Computed values

Formula	Symmetry	System	Functional	Remark	Result	experiment
Zr2MoSi4As2	I4/mmm	-	r2SCAN meta-GGA	-	K0 134 GPa	-
aluminum tungsten oxide AlW2O6	P42/mnm	-	r2SCAN meta-GGA	-	K0 286 GPa	-
α-MoO3	Pnma	-	HSE06 hybrid DFT	-	theoretical smallest valence-to-conduction band separation at the same k-point 4.32 eV	MoO3 (orthorhombic alpha-MoO3, Pnma): smallest direct gap 3.2 eV (nanostructure, diffuse reflectance spectroscopy)
vanadium rhenium nitride V3Re4N5	P-6m2	-	DFT (PBEsol)	-	net magnetic moment μ 0.0 Bohr magnetons per atom	-
RbGaTe2	I4/mcm	-	r2SCAN+rVV10	-	D_calc 5.08 g/cm^3; atomization energy per atom 3.06 eV atom⁻¹	-
Li2Ag8Pb5Mg5S20	I-4	(120) surface plane	r2SCAN meta-GGA	-	E_surf 0.4 J/m^2	-
indium tin niobium sulfide InSnNb2S4	P-3m1	-	r2SCAN+rVV10	-	net magnetic moment μ 0.0 Bohr magnetons per atom	-
Tl6W2TeO18	P21	-	r2SCAN+rVV10	-	EST (hole) 0.53 eV; hole polaron level depth (ε_pol − E_VBM) 1.50 eV	-
Sc2(SeO3)3	P63/m	-	r2SCAN+rVV10	-	weighted surface energy of the Wulff shape 0.53 J/m^2; flatness of the crystal's equilibrium form 1.15; particle elongation (Gibbs–Wulff construction) 1; formation energy ΔEf for a 5 nm crystallite -1.907 eV atom⁻¹	-
Ca4Bi2O	Pnma	-	r2SCAN meta-GGA	-	theoretical VBM–CBM gap 1.2 eV	-
gadolinium indium gallium selenide GdIn6GaSe20	P1	-	r2SCAN+rVV10	the magnetic order is undecided	net magnetic moment μ 0.2 Bohr magnetons per atom	-
barium niobium oxide BaNb2O6	Pbam	(010) surface plane	r2SCAN meta-GGA	-	E_surf 0.8 J/m^2	-